Computed values

[DD-r2SCANH] C4H10Se in P2_1, under an applied pressure of 3 GPa: calculated Eg = 5.85 eV
[HSE06] Ga5N2P2As in Imm2, [010] axis strained uniaxially by +2%: calculated Eg = 1.32 eV
[r2SCAN] α-elemental boron, +1.6% equibiaxial strain in (11-20): calculated Eg = 1.47 eV [expt.: unstrained B (β-B, R-3m): band gap 1.5 eV]
[rev-vdW-DF2] RuPtP in F-43m: calculated Eg = 0.00 eV
[TM] LaZnGa2Al4 in P4/mmm: calculated Eg = 0.00 eV
[PBEsol] V4TiC5 in R-3m, +1% equibiaxial strain in (0001): calculated Eg = 0.00 eV
[HSE06] Ca3GeO in Imma, uniaxial [010] strain of +2.25%, laterally clamped: calculated Eg = 0.55 eV [expt.: unstrained Ca3GeO (Imma): band gap 0.8 eV (powder, diffuse reflectance)]
[rVV10] C16H22Br6F2N2Sn in P-1: calculated Eg = 1.74 eV [expt.: optical gap 2.58 eV]
[PBEsol] InGe3O6H3 in R3m: calculated Eg = 2.13 eV
[optB88-vdW] C6H8N2O2 in P2_1/c, +2.4% equibiaxial strain in (001): calculated Eg = 2.17 eV
[B3LYP] Mg2SnCdSe4 in C2/m, ε_biax = +1.5% in the (010) plane, all other strains zero: calculated Eg = 1.22 eV
[PBEsol] TiPt7 in I4/mmm, ε_biax = +1% in the (001) plane, all other strains zero: calculated Eg = 0.00 eV
[HSE06] Ca3In2O6 in I4/mmm: calculated Eg = 2.37 eV
[MS2] SrCuSeF in P4/nmm, ε_biax = +1.5% in the (001) plane, all other strains zero: calculated Eg = 1.40 eV [expt.: SrCuSeF (P4/nmm): band gap 2.8 eV (film, UV-vis-NIR optical transmission)]
[HSE06] epsilon-titanium(II) oxide, +0.75% equibiaxial strain in (0001): calculated Eg = 0.00 eV
[HSE06] platinum(II) fluoride (PtF2) in Pa-3: calculated Eg = 0.00 eV
[LC-ωPBE] PbCd2SeTe2 in P3m1, under an applied pressure of 1 GPa: calculated Eg = 4.98 eV
[HSE06] Al6C3N2 in R-3m: calculated Eg = 0.39 eV
[r2SCAN] Nb4CdC2As in P-6m2: calculated Eg = 0.00 eV
[r2SCAN] Co3Ti2S2 in R-3m, on the lattice of Co3Sn2S2: calculated Eg = 0.00 eV
[HSE06] Ge2Sn3ZnO6 in P4mm: calculated Eg = 1.30 eV
[HSE06] tetragonal TiRh, -2% equibiaxial strain in (001): calculated Eg = 0.00 eV [expt.: unstrained TiRh (phase not stated): band gap 0 eV (a metal, no gap)]
[evGW0@r2SCAN] oxygen (O) in Pnnm: calculated Eg = 8.28 eV
[DD-r2SCANH] carbon disulphide (CS2) in Cmce, under an applied pressure of 2 GPa: calculated Eg = 4.55 eV
[LDA] TaCr2Mo8 in C2/m: calculated Eg = 0.00 eV
[LDA] Sr2CdO2I2 in C2/m: calculated Eg = 2.77 eV
[r2SCAN+D3(BJ)] dehydroxylated pyrophyllite (Al2Si4O11): calculated Eg = 4.93 eV
[HSE06] Ta2CrTe6 in C2/m: calculated Eg = 0.00 eV
[LDA] cubic sodium tetraselenoantimonate, under an applied pressure of 3 GPa: calculated Eg = 0.60 eV
[PBEsol+DMFT] TaMnNi6 in P4/mmm: calculated Eg = 0.00 eV
[SCAN+rVV10] Ag5Au2 in C2/m, +1% equibiaxial strain in (100): calculated Eg = 0.00 eV
[HSE06+D3] CBrN in Imm2: calculated Eg = 6.36 eV